Calculated properties

Mg-Mn-Pd compound Mg₄MnPd₅ in P4/mmm, (110) slab, 4.3 Å thick film
functional: GGA-PBEsol
remark: not the ground state; doubtful
DOS within ~0.2 eV of EF: 0.379 states/eV per atom

Mg-Ir-Zn compound Mg₂IrZn₂ in C2/c, (001) slab, 13.2 Å thick film
functional: HSE
DOS within ~0.2 eV of EF: 0.180 states/eV per atom

Ti-Mo-Ir compound Ti₃MoIr₂ in Cmmm, (010) slab, 13.1 Å thick film
functional: r²SCAN
DOS within ~0.2 eV of EF: 0.740 states/eV per atom

Co-Ni-Ga compound Co₂NiGa₃ in P3̄m1, (101̄0) slab, 7.0 Å thick film
functional: r²SCAN
DOS within ~0.2 eV of EF: 0.519 states/eV per atom
spin polarization ratio near the Fermi energy: -25.10 %
maximum local spin moment: 1.491 Bohr magnetons

PtFeO2 in R-3m
functional: r2SCAN-L
DOS within ~0.2 eV of EF: 0.846 states/eV per atom
⟨vF⟩: 2.689 10⁵ m/s
spin polarization ratio near the Fermi energy: -18.91 %
maximum local spin moment: 3.601 Bohr magnetons

Mg-Mn-Au compound MgMnAu₂ in P4/mmm, (110) slab, 6.8 Å thick film
functional: HSE
DOS within ~0.2 eV of EF: 0.314 states/eV per atom
maximum local spin moment: 4.546 Bohr magnetons

U-Pt-Al compound UPtAl in P6̄2m
functional: LDA
DOS within ~0.2 eV of EF: 1.834 states/eV per atom
spin polarization ratio near the Fermi energy: 68.86 %
maximum local spin moment: 1.672 Bohr magnetons
experiment: ordered moment = 1.16 μB (for U, 2 K, polarized neutron diffraction)

V-Fe-Al compound V₄Fe₅Al in P4/mmm, (110) slab, 4.0 Å thick film
functional: r²SCAN
remark: doubtful
DOS within ~0.2 eV of EF: 0.650 states/eV per atom
spin polarization ratio near the Fermi energy: -15.70 %
maximum local spin moment: 2.648 Bohr magnetons

hafnium silver germanide HfAgGe₂ in P4/nmm
functional: HISS
DOS within ~0.2 eV of EF: 0.327 states/eV per atom

Ba-Zn-Al compound BaZnAl₃ in I4̄m2, (100) slab, 13.4 Å thick film
functional: LDA
remark: doubtful: the k-mesh, or the interpolation on it, may be too coarse
DOS within ~0.2 eV of EF: 0.469 states/eV per atom

FeB-type HfSi in Pnma
functional: optB86b-vdW
DOS within ~0.2 eV of EF: 0.220 states/eV per atom

Ta-Au compound TaAu₅ in Amm2, (010) slab, 7.0 Å thick film
functional: LDA
remark: doubtful
DOS within ~0.2 eV of EF: 0.410 states/eV per atom

vanadium cobalt silicide VCoSi in P6₃mc
functional: r2SCAN-L
DOS within ~0.2 eV of EF: 0.299 states/eV per atom

LaIrGe2, (001) film, about 9 Å thick, with Pt for the outermost Ir
functional: BLYP
DOS within ~0.2 eV of EF: 0.470 states/eV per atom

calcium zinc aluminum silicide CaZn₂AlSi in I4̄m2
functional: TASK
DOS within ~0.2 eV of EF: 0.173 states/eV per atom

Mg-Ta-Ni compound MgTaNi₂ in P4/mmm, (110) slab, 4.3 Å thick film
functional: SG4
DOS within ~0.2 eV of EF: 0.772 states/eV per atom